According to DFT-PBEsol, Zn5MgSe2Te4 (P3m1, No. 156) (uniaxially strained by +0.75% along [1-100]) has a mean atomic volume of 27 Å3/atom.
According to SevenNet-l3i5 (machine-learned potential), RuCoAl2 (P4/mmm) has a mean atomic volume of 13 Å3/atom.
At the DFT-PBEsol level, Pt2RuTiSi5 (P3m1, No. 156) (uniaxially strained by +1.5% along [0001]) shows a mean atomic volume of 16 Å3/atom.
At the GFN1-xTB (tight binding) level, GeSiC (I-4m2, No. 119) (under biaxial strain of +1.5% in the (001) plane) shows a mean atomic volume of 15 Å3/atom.
At the mBEEF level, In4Pd6AgAu (P3m1, No. 156) shows a mean atomic volume of 17 Å3/atom.
At the DFT-r2SCAN level, NiPt2PdGe2 (P3m1, No. 156) shows a mean atomic volume of 15 Å3/atom.
At the BEEF-vdW level, Sb3SeS (Cmcm) shows a mean atomic volume of 29 Å3/atom.
At the r2SCAN+rVV10 level, SnHf3Se7Te (P3m1, No. 156) shows a mean atomic volume of 26 Å3/atom.
According to DFT-PBEsol, Pd5Ni5Ta2 (Pmmm, No. 47) has a mean atomic volume of 13 Å3/atom.
According to PET-OMat-S (machine-learned potential), CaIr5 (P6/mmm) has a mean atomic volume of 18 Å3/atom.
According to r2SCAN+rVV10, RhScGe (P-62m, No. 189) (uniaxially strained by -1.6% along [11-20]) has a mean atomic volume of 16 Å3/atom.
At the DFT-PBEsol level, Sb2Ga2S5Se (C2, No. 5) shows a mean atomic volume of 24 Å3/atom.
According to revTPSS, RuAlO3 (Pm-3m, No. 221) has a mean atomic volume of 11 Å3/atom.
Experiment gives RbLaS2 (R-3m) a volume of 30.54 Å³/atom (293 K, diffraction). At the CHGNet 0.3.0 (machine-learned potential) level, RbLaS2 (R-3m) shows a mean atomic volume of 31 Å3/atom.
At the DFT-r2SCAN level, Al2GaSb3 (P3m1, No. 156) shows a mean atomic volume of 29 Å3/atom.
At the DFT-PBEsol level, SnPb3Mg2S6 (P3m1, No. 156) shows a mean atomic volume of 23 Å3/atom.